DFT results

DFT (r2SCAN) run on Hf2Zr2CN3 (R3m), (11-20) surface, 4.8 Å film finished: computed band gap = 0.00 eV
hybrid DFT (HSE06) run on BAs (P63/mmc), sheet, 2 layers (remark: doubtful: the k-points may have missed a band edge, or a crossing of bands) finished: computed band gap = 0.70 eV [observed: bulk BAs (cubic (zinc blende), F-43m): band gap 1.82 eV (single crystal, 300 K, UV-visible absorption)]
DFT (r2SCAN) run on Ga4AlP5(100) surface (I-4, tetragonal), 17.4-Å-thick slab finished: computed band gap = 1.42 eV
DFT (r2SCAN) run on Sr2ZrTiO6 (P4/mmm, tetragonal) finished: computed band gap = 2.76 eV
DFT (PBEsol) run on InGaN2 (Cm) finished: computed band gap = 0.46 eV [observed: In0.5Ga0.5N (alloy, wurtzite, P63mc): band gap 1.75 eV (film, 295 K, optical absorption)]
DFT (r2SCAN) run on GaAl2P3 (Imm2) finished: computed band gap = 1.93 eV
HSE06@PBE run on beta-TaNO(001) surface (P21/c, monoclinic), 5.1-Å-thick slab finished: computed band gap = 3.06 eV [observed: bulk TaNO (P21/c): band gap 2.5 eV (approximate value)]
rev-vdW-DF2 run on Hf3ZrS5Se3 (Pm), sheet, 2 layers finished: computed band gap = 0.72 eV
DFT (r2SCAN) run on CoAl7(110) surface (P2/m, monoclinic), 7.2-Å-thick slab finished: computed band gap = 0.00 eV
HSEsol run on Cd6Zn4S6Te3Se (P1, triclinic) finished: computed band gap = 1.69 eV
optB88-vdW run on Ge2Sb4SeTe7 (Cm, monoclinic), freestanding sheet, number of layers: 1 finished: computed band gap = 0.28 eV
HSE03 run on TiSiO4 (Cmmm, orthorhombic) finished: computed band gap = 2.37 eV